First-principles data

## Na2SrO2 in P-3m1
DFT-HSE06 results
theoretical band gap: 4.23 eV

## Ga3Al2N2As3 in R3m
SevenNet-l3i5 (machine-learned potential) results
volume: 18.4 Å³ per atom

## Ni2B in I4/mcm, at 4.5 GPa
PET-MAD-S 1.6 (machine-learned potential) results
volume: 8.4 Å³ per atom
experiment: Ni2B (I4/mcm) at ambient pressure: volume 8.82 Å³/atom (diffraction)

## O1-NiO2
DD-r2SCANH results
theoretical smallest direct gap: 2.040 eV

## Na2Al2OSe3 in C2
HISS results
volume: 22.0 Å³ per atom

## KCaSb in P4/nmm
DD-RSH-CAM results
theoretical band gap: 2.36 eV

## CaAl4As4Se in R3m
DFT-PBEsol results
formation energy: -0.63 eV per atom

## Rb2AuCl in Cmcm, -2.4% strain applied along the [010] axis
PET-OMAD-S (machine-learned potential) results
volume: 35.0 Å³ per atom

## Hf2Ti2O in P4/mmm, +1% strain applied along the [110] axis
DFT-PBEsol results
volume: 15.7 Å³ per atom

## ZrCo2As2 in I4/mmm
MACE-MPA-0 (machine-learned potential) results
elastic constant C44: 11.35 GPa
Poisson's ratio (Hill average): 0.424
longitudinal speed of sound in a polycrystal: 4.575 km/s
transverse speed of sound in a polycrystal: 1.666 km/s
elastic Debye temperature: 228.9 K

## Zr2ZnSi in P4/mmm
MACE-MPA-0 (machine-learned potential) results
shear modulus (Hill average): 20.46 GPa
Young's modulus (Hill average): 57.69 GPa
elastic constant C11: 125.5 GPa
elastic constant C12: 92.05 GPa
elastic constant C13: 91.64 GPa
elastic constant C33: 170.9 GPa

## ScTiFe4 in F-43m
MS1 results
remark: doubtful
theoretical band gap: 0.00 eV

## TaIrGe in F-43m, +1% biaxial strain in the (110) plane
DFT-HSE06 results
theoretical smallest direct gap: 2.329 eV

## MoN2F4 in P-1, +0.8% strain applied along the [100] axis
DFT-HSE06 results
net magnetic moment: 0.29 μB per atom

## LaLuNi6Cu4 in P6/mmm
DFT-PBEsol results
transverse speed of sound in a polycrystal: 2.685 km/s
elastic Debye temperature: 373.8 K

## RbMgAuSe2 in Cmme, on the lattice of RbMgAuTe2
GW (G0W0@PBE) results
theoretical smallest direct gap: 2.952 eV

## Hf2NbGa in P4/mmm
HISS results
theoretical band gap: 0.00 eV

## SrLuAuS3 in Cmcm
PBEsol+D3 results
volume: 21.0 Å³ per atom

## Be2HgZnS4 in R3m
PET-MAD-S 1.6+D3(BJ) (machine-learned potential) results
bulk modulus: 78 GPa

## WAl5 in R32
DFT-HSE06 results
remark: without LO-TO splitting
highest zone-center phonon frequency: 411 cm⁻¹

## ScCu4Al in F-43m
PET-MAD-S 1.6 (machine-learned potential) results
formation energy: -0.31 eV per atom

## MgZn4Se3Te2 in Cm
DFT-PBEsol results
theoretical band gap: 1.18 eV

## Pb2SnS3 in Immm, under biaxial strain of +1.5% in the (010) plane
DFT-r2SCAN results
theoretical smallest direct gap: 0.287 eV

## Al2AsSbO8 in Cmmm
DFT (LDA) results
mean electron effective mass: 0.31 electron masses

## CsZnP in P6_3/mmc
DFT-r2SCAN results
volume: 28.3 Å³ per atom

## ZnRhF6 in R-3, (0001) in-plane biaxial strain of +2.4%, no out-of-plane cell relaxation
r2SCAN+rVV10 results
largest spin moment on one atom: 0.643 μB

## TiZrGe in P4/nmm
HSE12s+SOC results
volume: 18.3 Å³ per atom

## skippenite (Bi2Se2Te) in R-3m
GFN1-xTB (tight binding) results
lowest optical phonon at the zone centre (negative if imaginary): 51.01 cm⁻¹

## Ag2CoSnS4 in I-42m
DFT-r2SCAN results
remark: not the ground state; without LO-TO splitting
highest zone-center phonon frequency: 324 cm⁻¹

## Cs2PoBrCl5 in I4mm, under biaxial strain of +2% in the (100) plane
DFT-PBEsol results
theoretical smallest direct gap: 3.276 eV

## AuCuZnAl in P4mm
PET-OMat-S (machine-learned potential) results
lowest optical phonon at the zone centre (negative if imaginary): 77.97 cm⁻¹

## W2RhAg in I4/mmm
vdW-DF-cx results
density of states within about 0.2 eV of the Fermi level: 0.931 states/eV per atom
mean Fermi velocity: 3.590 10⁵ m/s